Computed values

crystal & space group & system & functional & result & experiment \\
\hline
LiBSiO4 & #82 & - & HSEsol & computed Eg 8.48 eV & - \\
Zn3MgP2S & #123 & - & PBE & atomic volume 19.1 Å³ per atom & - \\
Y2O3 & #60 & - & PBEsol & atomic volume 13.8 Å³ per atom & Y2O3 (Ia-3): volume = 14.89 Å³/atom (diffraction) \\
ordered PbS0.25Se0.75 & #6 & in the unit cell of Sn4SSe3 & LDA & computed Eg 0.00 eV & - \\
AlNiFeRu & #216 & ε_[111] = -1.6%, uniaxial & PBE & computed Eg 0.00 eV & - \\
HfTiCN & #160 & - & PBE & near-Fermi-level density of states (DOS, window half-width ≈ 0.2 eV) 0.297 states/eV per atom; average Fermi velocity 6.676 10⁵ m/s & - \\
CuGaCr2Se6 & R3 & +1% uniaxial strain along [0001] & PBEsol & near-Fermi-level density of states (DOS, window half-width ≈ 0.2 eV) 0.336 states/eV per atom; spin polarization near EF 54.85 %; maximum spin magnetic moment on a single atom 2.532 μB; strain energy per atom 0.196 meV/atom; stress along the uniaxial loading direction (positive for tension) 0.370 GPa & - \\
Cd4YPO4 & #123 & ε_biax = +2.4% in the (001) plane & PBE & εzz (z normal to the (001) plane) -1.530 % & - \\